Cu2CeSi2 in I4/mmm by r2SCAN0 => unit-cell parameter a 4.101 angstrom, c lattice constant 9.891 angstrom; vs measured: a = 4.1, c = 9.91 Å (X-ray powder diffraction)
NiBa3Sb2O9 in P63mc by BLYP => enthalpy of formation -1.95 eV/atom
MnPS3 in C2/m by r2SCAN+D4 => mean atomic volume 20.5 Å3/atom
Fe2Mo3O8 in P63mc by HSEsol => spin magnetic moment of Fe 3.43 Bohr magnetons, spin magnetic moment of Mo 0.01 Bohr magnetons; vs measured: ordered moment = 4.61 μB (hexagonal polar, for Fe, 1.7 K, neutron powder diffraction)
wurtzite AlN in P63mc by PBE0 => calculated electronic band gap 6.35 eV; vs measured: band gap = 6.2 eV (2H, 300 K)
brannerite-type V2MgO6 by vdW-DF3-opt2 => mean atomic volume 11.1 Å3/atom; vs measured: volume = 11.28 Å³/atom (diffraction)
Tl2Te3 in Cc by r2SCANh => calculated smallest direct gap 1.37 eV; vs measured: Tl2Te3 (C2/c): band gap = 0.7 eV (single crystal, conductivity and Hall effect)
antifluorite Li2S by PBE+D3 => unit-cell parameter a 5.569 angstrom; vs measured: a = 5.708 Å (antifluorite)
BaSO4 in Pnma by optB86b-vdW => enthalpy of formation -2.39 eV/atom; vs measured: formation enthalpy = -1473.2 kJ/mol, or -2.5448 eV/atom (298 K)
CdTmCsTe3 in Cmcm by DFT (LDA) => unit-cell parameter a 4.361 angstrom, unit cell dimension b 16.340 angstrom, c lattice constant 11.400 angstrom; vs measured: a = 4.457, b = 16.824, c = 11.696 Å (293 K, diffraction, on the paper's own axes)
cubic perovskite TlMnCl3 in Pm-3m by rev-vdW-DF2 (remark: in its own antiferromagnetic order) => net spin moment 0.00 μB per atom
LiBH4 in Pnma by B3LYP => mean atomic volume 9.1 Å3/atom